{"formula": "Y5Ni2Pd", "sg": "I4/mcm", "xc": "r2SCAN meta-GGA", "net magnetic moment [μB/atom]": 0.08}
{"formula": "orthorhombic PdSrBa3", "sg": "Pmn2_1", "xc": "r2SCAN+rVV10", "net magnetic moment [μB/atom]": 0.06}
{"formula": "trigonal PtCdSbO6", "sg": "P-31c", "xc": "r2SCAN meta-GGA", "net magnetic moment [μB/atom]": 0.11}
{"formula": "monoclinic C8H12CuN4O6V2", "sg": "P2_1/c", "xc": "r2SCAN+rVV10", "net magnetic moment [μB/atom]": 0.03}
{"formula": "monoclinic RhAg3Cl2F6", "sg": "C2/m", "xc": "r2SCAN meta-GGA", "net magnetic moment [μB/atom]": 0.14}
{"formula": "rhombohedral PuNa2KBr6", "sg": "R3", "xc": "r2SCAN+U", "net magnetic moment [μB/atom]": 0.50}
{"formula": "rhombohedral chromium silicon telluride (CrSiTe3)", "sg": "R-3", "measured": "saturation moment per atom = 0.572 μB (single crystal, 2 K, SQUID magnetometry)", "xc": "r2SCAN+rVV10", "net magnetic moment [μB/atom]": 0.60}
{"formula": "rhombohedral RhCuF6", "sg": "R-3", "xc": "r2SCAN meta-GGA", "net magnetic moment [μB/atom]": 0.25}
{"formula": "monoclinic Ag2Sr5", "sg": "C2/c", "xc": "r2SCAN meta-GGA", "net magnetic moment [μB/atom]": 0.03}
{"formula": "orthorhombic Zr2MnSrN4", "sg": "Cmcm", "xc": "r2SCAN meta-GGA", "net magnetic moment [μB/atom]": 0.00}
{"formula": "tetragonal GdBa2O4", "sg": "I4/mmm", "xc": "r2SCAN meta-GGA", "net magnetic moment [μB/atom]": 0.86}
{"formula": "Sr3Ce2UP6", "sg": "C2/m", "xc": "r2SCAN+rVV10", "net magnetic moment [μB/atom]": 0.00}
{"formula": "Gd2SnAt2", "sg": "P-3m1", "xc": "r2SCAN+rVV10", "net magnetic moment [μB/atom]": 0.00}
{"formula": "tetragonal Pd14CrTe", "sg": "P4/mmm", "xc": "r2SCAN meta-GGA", "net magnetic moment [μB/atom]": 0.18}
{"formula": "Cu3B2P2O9(HPO4)(OH)2", "sg": "Cc", "xc": "r2SCAN meta-GGA", "net magnetic moment [μB/atom]": 0.04}
{"formula": "RbVF4", "sg": "Cmmm", "xc": "r2SCAN+U", "net magnetic moment [μB/atom]": 0.00}